Simulation summary

| compound | space group | system | lab value | method | remark | result |
|---|---|---|---|---|---|---|
| defect chalcopyrite CdGa2Se4 | I-4, no. 82 | (001) biaxial strain, ε = -2% | unstrained CdGa2Se4 (I-4): electron mass 0.14 m_e (single crystal, 13 K, analysis of measured exciton spectra) | rSCAN | - | CBM effective mass 0.16 m₀ |
| In5AlP6 (indium aluminum phosphide) | Cm, no. 8 | uniaxial [001] strain of +3% | - | DFT-r2SCAN | - | directionally averaged hole effective mass (harmonic mean) 0.207 m₀; E_strained − E_unstrained 4.638 meV per atom; applied uniaxial stress (σ > 0 for tension) 2.085 GPa |
| ZrTi4Nb3N8 | R3m | +3% uniaxial strain along [0001] | - | DFT (LDA) | - | volume per atom 10.0 A^3/atom |
| CsInMn2F10 (cesium indium manganese fluoride) | Pmma, no. 51 | - | - | PBE+U | - | formation energy -2.75 eV per atom |
| Sr2HfGeO6 | Fm-3m, no. 225 | at the lattice parameters of Sr2HfSnO6 | - | DFT-r2SCAN | - | CBM effective mass 0.36 m₀ |
| YFe2CoH6 | Amm2 | - | - | MACE-MPA-0 (machine-learned potential) | doubtful: it relaxed to a cell whose proportions differ from the given one's by over 8% | softest optical mode frequency at q = 0 (negative if unstable) 42.05 cm^-1 |
| Mo2PtAg | Pmm2 | -2.4% uniaxial strain along [010] | - | vdW-DF-cx | - | DOS within ~0.2 eV of E_F 0.549 states/eV per atom |
| Na3VAs2Cl2 | Fmm2, no. 42 | - | - | DFT-PBE | - | ρ 2.379 g/cm^3; mean nearest-neighbour (NN) spacing 2.462 angstrom; a-axis lattice constant 8.465 angstrom; lattice parameter b 9.319 angstrom; c 12.06 angstrom; mean distance between the As site and its first-shell neighbors 2.236 angstrom |